DFT results

HSE06@PBE predicts that Sr<sub>2</sub>OI<sub>2</sub> (space group Ibam) has a calculated bandgap energy of 4.40 eV.
DFT (PBEsol) predicts that V<sub>Sb</sub><sup>0</sup> in Al<sub>3</sub>As<sub>2</sub>Sb (space group Imm2) (30-atom simulation cell) (remark: doubtful: the moment doesn't fit the electron count, so bands are partly filled on this k-mesh) has a net spin magnetisation per cell of 0.750 μ_B and a largest on-site spin moment of 0.038 μ_B.
WC predicts that a (100)-oriented IrNiGeSi surface (space group Pmn2<sub>1</sub>) (3.5 Å thick) has an electron work function of 4.71 eV.
AM05 gives a (010)-oriented MgZn<sub>3</sub>O<sub>4</sub> surface (space group Amm2) (7.8 Å thick) a surface energy γ of 2.98 J/m2.
r2SCAN+rVV10 gives β-H<sub>2</sub>NiO<sub>2</sub> a magnetic moment per atom of 0.40 μ_B/atom.
PW91 predicts that the (100) surface of Co3Ag (space group I4/mmm) (5.5 Å film) has a magnetic moment per atom of 1.38 μ_B/atom.
DFT (r2SCAN) gives Hf<sub>6</sub>Al<sub>2</sub>CN (space group C2/m) a N(E) within ~0.4 eV of E<sub>F</sub> of 0.485 states/eV per atom.
PBE+D3(BJ) gives a neutral Mo-on-Zr antisite (site 2 of 2) in ZrMoS3Te (space group P3m1) (36-atom cell, from the pure elements) an E<sub>f</sub> of 2.05 eV.
MACE-MPA-0 (machine-learned potential) gives Tl<sub>3</sub>Cl<sub>2</sub>I (space group P-6m2) (remark: without LO-TO splitting) a highest Γ-point phonon frequency of 176 cm⁻¹.
hybrid DFT (HSE06) predicts that Ge4SeS3 (space group Pm) (remark: doubtful: it includes the strain energy of another functional's geometry) has an energy of mixing ΔE<sub>mix</sub> (reference states: GeSe and GeS, both in space group Pnma) of 4.416 meV atom⁻¹.
DFT (r2SCAN) gives V<sub>As</sub><sup>0</sup> (site 3 of 4) in In<sub>4</sub>AlGaAs<sub>6</sub> (space group Cm) (36-atom simulation cell) a mean outward relaxation of the nearest neighbours around the defect of -0.214 angstrom and a largest atomic shift in the host crystal of 0.671 angstrom.
DFT (PBEsol) predicts that moganite (SiO2) (space group C2/c) has a V/N of 13.0 Å³/atom. Measurements on it find a volume of 12.67 Å³/atom (298 K, diffraction).
DFT (PBEsol) gives Se substituting for S (site 5 of 6) in HgZn2S3 (space group P3m1) (1 in 18) a calculated largest energy gap near the Fermi level of 0.211 eV and a calculated HOMO-LUMO gap of 0.211 eV.
DFT (PBEsol) predicts that a (0001)-oriented α-titanium surface (space group P6<sub>3</sub>/mmc) (9.3 Å thick) has a N(E) within ~0.2 eV of E<sub>F</sub> of 1.735 states/eV per atom.
DFT (LDA) gives a (110)-oriented B2 nickel monoaluminide surface (10.1 Å thick) a surface energy γ of 1.95 J/m2.
DFT (PBE) gives Pb<sub>Li</sub> in NaLiNb<sub>2</sub>O<sub>6</sub> (space group R3) (sublattice concentration 1/4) (remark: doubtful: it includes the strain energy of another functional's geometry) a substitutional energy of 3.07 eV.